First-principles data

formula; space group; system; theory; remark; result; experiment
hexagonal intermetallic RbAu₄Tl₆; P-6m2; -; r2SCAN; doubtful; D(E) averaged from about 0.4 eV below to about 0.4 eV above E_F 0.361 states/eV per atom; -
trigonal Al4 B1 In1 N6; P3m1; -; PBEsol; -; theoretical band-gap energy 1.24 eV; -
TaAs; I41md; -; PBEsol; -; "lattice parameter along the a axis 3.432 Å; lattice parameter c 11.60 Å; density 12.44 g/cm3; average nearest-neighbor distance 2.597 Å; minimum distance from As to its nearest neighbors 2.597 Å; longest As bond length in the first coordination shell 2.607 Å"; a = 3.437, c = 11.656 Å (body-centred tetragonal, earlier structural studies)
orthorhombic Ge2 Pb1 Te3; Immm; -; MACE-MPA-0 (machine-learned potential); -; formation enthalpy -0.18 eV atom⁻¹; -
rock-salt yttrium monobismuthide; -; -; PBEsol; without LO-TO splitting; highest Γ-point phonon frequency 147 cm-1; -
PdTa2S5Se; -; sheet; RPBE; doubtful; work function φ 5.32 eV; -
hexagonal ordered Ge₁.₅Si₁.₅N₄; P-6; -; PBE; doubtful: it includes the strain energy of another functional's geometry; formation enthalpy -0.55 eV atom⁻¹; -
Cd2SeTe; P3m1; -; LDA; -; cell volume per atom 29.8 Å^3/atom; -